Simulation summary

At the DD-r²SCANH with spin-orbit coupling level, Na3AuO3 (space group P42/mnm) shows a computed band gap Eg of 5.0 eV.
According to DFT (PBE), ZrNbW (space group Imma) has a magnetic moment of 0.0 μB/atom.
According to r2SCAN meta-GGA, ThO₂ (space group P4₂/mnm) has an atomic volume of 17 Å^3/atom. As measured, ThO2 (Fm-3m) has a volume of 14.63 Å³/atom (diffraction).
At the r2SCAN meta-GGA level, AgMn₂FeS₄ (space group I4̄2m) shows a mass per unit volume of 3.97 g cm⁻³, a decomposition energy ΔEd (compound minus competing phases) of -4 meV/atom and an E_coh of 4.01 eV per atom.